Within r2SCAN+D3(BJ)-ATM, Mo2RuAg (P4mm, no. 99) is found to have a ΔH_f of 0.43 eV/atom.

Al4NP3 (Amm2, no. 38) (lattice fixed to that of Ga4NP3) was studied in HSE, where its calculated band gap E_g equals 0.49 eV.

Ru2CoAl3 (P4/mmm, no. 123) was studied in PET-OMat-S (machine-learned potential), where its B_0 equals 185 GPa.

Ba2SnTe3 (P-3m1, no. 164) was studied in GGA-PBEsol, where its lowest optical phonon frequency at Γ (imaginary shown as negative) equals 41.95 cm-1, its average κ_L at 300 K equals 1.503 W/m-K, its κ_L perpendicular to c at 300 K equals 1.406 W/m-K, its c-axis lattice thermal conductivity at 300 K equals 1.696 W/m-K, its mean phonon thermal conductivity κ_ph at 300 K, excluding phonon-isotope scattering equals 1.510 W/m-K and its average high-frequency dielectric constant equals 9.507.

Within HSE, Hg3PbS3Te (Pmn21, no. 31) is found to have an average volume per atom of 29.3 Å³/atom.

Within GGA-PBEsol, Sb2Te2O7 (C2/m, no. 12) is found to have an average electron effective mass of 0.69 mₑ.

W2IrAg (Pmmm, no. 47) was studied in MACE-MPA-0 (machine-learned potential), where its ΔH_f equals 0.25 eV/atom.

YTaB4 (P6/mmm, no. 191) (lattice fixed to that of YVB4) was studied in LDA (VWN)+SOC, where its calculated band gap E_g equals 0.00 eV.

HgP2 (P63/mmc, no. 194) was studied in BEEF-vdW (remark: doubtful: it relaxed to a cell whose proportions differ from the given one's by over 8%), where its average volume per atom equals 25.1 Å³/atom.

RbCsGaF5 (Pmmm, no. 47) was studied in GGA-PBEsol, where its average electron effective mass equals 0.56 mₑ.

Al5N4Sb (I-4m2, no. 119) was studied in SCAN, where its average volume per atom equals 13.5 Å³/atom.

Mg2Cd3S2Se3 (R3m) (on the lattice of Mg2Zn3S2Se3) was studied in rVV10, where its calculated min. direct gap equals 1.145 eV.

Within HISS, Li3CeBi2 (P-3m1) (-1.5% biaxial strain in the (10-10) plane) is found to have a maximum local spin moment of 1.006 μ_B, an energy relative to the unstrained structure of 3.153 meV per atom and a mean in-plane stress σ_∥ (positive = tensile) of -1.422 GPa.

Within GGA-PBEsol, LuAu4In (Cmmm, no. 65) is found to have a lowest optical phonon frequency at Γ (imaginary shown as negative) of 29.50 cm-1, an e-ph coupling constant of 0.361 and a mean free path l_e of conduction electrons at 300 K of 9.991 nm.

KNbS2 (P-6m2, no. 187) was studied in GGA-PBEsol, where its lowest optical phonon frequency at Γ (imaginary shown as negative) equals 116.6 cm-1, its average high-frequency dielectric constant equals 10.46 and its long-wavelength refractive index n_∞ averaged over polarisation directions equals 3.233.

CuAgGe2N2O2 (Pm, no. 6) was studied in GGA-PBEsol, where its lowest optical phonon frequency at Γ (imaginary shown as negative) equals 66.88 cm-1.

CuInSiS4 (I-4) was studied in GGA-PBEsol, where its long-wavelength refractive index n_∞ averaged over polarisation directions equals 2.688.

CuPtF6 (R-3, no. 148) was studied in GGA-PBEsol, where its average volume per atom equals 12.3 Å³/atom. In experiments on CuPtF6 (P-1), the volume is 12.28 Å³/atom (diffraction).

Within r²SCAN, Ca2CuO3 (Immm, no. 71) (-1% strain applied along the [100] axis) (remark: without LO-TO splitting) is found to have a highest phonon wavenumber at q = 0 (without LO–TO splitting) of 656 cm-1. Measurements on unstrained Ca2CuO3 (Immm) find a highest zone-centre phonon of 670 cm⁻¹ (powder, FTIR transmission).

AuAg2 (C2/m, no. 12) was studied in HSE, where its density of states within about 0.2 eV of the Fermi energy equals 0.222 states/eV per atom.

Within r²SCAN, MgAuP (P4/nmm, no. 129) is found to have an average volume per atom of 17.8 Å³/atom.

Nb10MnRe (I4/mmm, no. 139) was studied in HSE, where its average volume per atom equals 16.9 Å³/atom.

Within GGA-PBEsol, Ba2ErTaO6 (Fm-3m, no. 225) is found to have a total magnetic moment per atom of 0.30 μB per atom.

B2 NiMn (Pm-3m) (+3% uniaxial strain along [111]) was studied in r2SCAN+SOC, where its total magnetic moment per atom equals 2.41 μB per atom.